First-principles data

HSEsol run on Al4In2PAs5 [Pm, #6] finished: computed band gap E_g = 1.9 eV
r2SCAN+rVV10 run on CdI2-type tin diselenide, sheet, 1 layer finished: computed band gap E_g = 1.0 eV [experimental value: bulk SnSe2 (P-3m1): band gap = 1.23 eV (piezoreflectance and absorption)]
hybrid DFT (HSE06) run on zinc-blende HfC [F-43m] finished: computed band gap E_g = 1.0 eV
hybrid DFT (HSE06) run on GeP, sheet finished: computed band gap E_g = 2.3 eV
DFT (LDA) run on Mo2S3Se [C2/m, #12] finished: computed band gap E_g = 0.6 eV [experimental value: Mo2S3Se (alloy, P63/mmc): optical gap = 1.79 eV (1 layer, photoluminescence)]
DFT (PBE) run on BiSi2NbO8 [I-4m2], (100) surface, 3.4 Å film finished: computed band gap E_g = 1.3 eV
HSE06@PBE run on indium monotelluride [P63/mmc, #194], sheet, 2 layers finished: computed band gap E_g = 1.4 eV [experimental value: InTe (P63/mmc): band gap = 2.1 eV (film, 1 layer, scanning tunnelling spectroscopy)]
DFT (PBE) run on zirconia(100) [Pca21, #29], 8.0 Å film finished: computed band gap E_g = 3.7 eV [experimental value: bulk ZrO2 (phase not stated): band gap = 5.8 eV (indirect)]
PBE+D3(BJ) run on wurtzite BP [P63mc], (10-10) surface, 8.3 Å film finished: computed band gap E_g = 0.7 eV [experimental value: bulk BP (zinc blende, F-43m): band gap = 2.0 eV]
DFT (PBEsol) run on NbSiC2(11-20) [R3m, #160], 8.0 Å film finished: computed band gap E_g = 0.0 eV
r2SCAN0 run on cubic indium germanate finished: computed band gap E_g = 3.8 eV [experimental value: In2Ge2O7 (C2/m): band gap = 4.43 eV]
DFT (PBE) run on ZrSiC2 [Pmc21], (010) surface, 18.7 Å film finished: computed band gap E_g = 0.0 eV
DFT (PBEsol) run on GeSb [Fm-3m], (001) surface, 14.3 Å film finished: computed band gap E_g = 0.0 eV
HSE06@PBE run on KAgO2(010) [P21/c, #14], 7.4 Å film finished: computed band gap E_g = 1.6 eV
DFT (PBE) run on 3C-silicon carbide(110) [F-43m, #216], 9.2 Å film, hydrogen-capped finished: computed band gap E_g = 2.2 eV [experimental value: bulk SiC (3C, F-43m): band gap = 2.2 eV (bulk)]
HSE06@PBE run on Na3LiC2O6 [Cm] finished: computed band gap E_g = 5.6 eV
PBE+D3(BJ) run on BiSbSeTe2 [C2/m, #12], sheet, 1 layer finished: computed band gap E_g = 0.7 eV
DFT (PBEsol) run on Pd4S [P-421c], (100) surface, 7.7 Å film finished: computed band gap E_g = 0.0 eV
HSE06@PBE run on aluminum nitride(110) [F-43m, #216], 7.7 Å film finished: computed band gap E_g = 3.6 eV [experimental value: bulk AlN (zincblende, F-43m): band gap = 5.4 eV (298 K)]
HSE06@PBE run on wurtzite aluminum antimonide(10-10) [P63mc, #186], 15.1 Å film finished: computed band gap E_g = 1.5 eV [experimental value: bulk AlSb (cubic, F-43m): band gap = 1.62 eV (298 K)]
SCAN run on rock-salt SnSe [Fm-3m], (110) surface, 8.4 Å film finished: computed band gap E_g = 0.9 eV [experimental value: SnSe (Pnma): band gap = 0.92 eV (single crystal, grown by chemical vapour transport)]
DFT (PBE) run on TaW2 [Fmmm], (010) surface, 11.5 Å film finished: computed band gap E_g = 0.0 eV
HSE06@PBE run on HgZn2Se3 [Imm2, #44] finished: computed band gap E_g = 1.3 eV
DFT (r2SCAN) run on Zr2Ga [I4/mcm] finished: computed band gap E_g = 0.0 eV [experimental value: band gap = 0 eV (C16, a metal, no gap)]